Simulation summary

Within HSE06, CaAuZn2Pb in I4mm is found to have a volume of 23 Å³ per atom.
Within PBEsol, antifluorite K2Se in Fm-3m is found to have a volume of 37 Å³ per atom. Experimentally, K2Se (Fm-3m) has a volume of 37.69 Å³/atom (diffraction).